Simulation summary

Q: What does HSE give for Mo$_{4}$Ir$_{3}$Rh [#139]?
A: The volume is 14.5 A^3/atom.

Q: What does HSE06+D3 give for Pb$_{2}$CdI$_{6}$ [#162] (-2.25% equibiaxial strain in (0001))?
A: The cell parameter a is 7.652 Å, the c-axis length is 7.295 Å, the calculated density is 5.783 g/cm3, the average nearest-neighbor distance is 3.060 Å, the shortest Pb–neighbor distance in the first coordination shell is 3.210 Å and the d$_{max}$ from Pb to its first coordination shell is 3.210 Å.

Q: What does evGW@r2SCAN give for GaS [#166] (uniaxially strained by -1.5% along [0001], zero transverse strain)?
A: The calculated band gap is 2.74 eV.
Measurements on GaS (3-layer polytype, R-3m) find a band gap of 2.55 eV (film, room-temperature photoluminescence).

Q: What does optPBE-vdW give for Pd$_{3}$Sn [#166]?
A: The volume is 16.7 A^3/atom.
Experimentally, Pd3Sn (Pm-3m) has a volume of 15.71 Å³/atom (diffraction).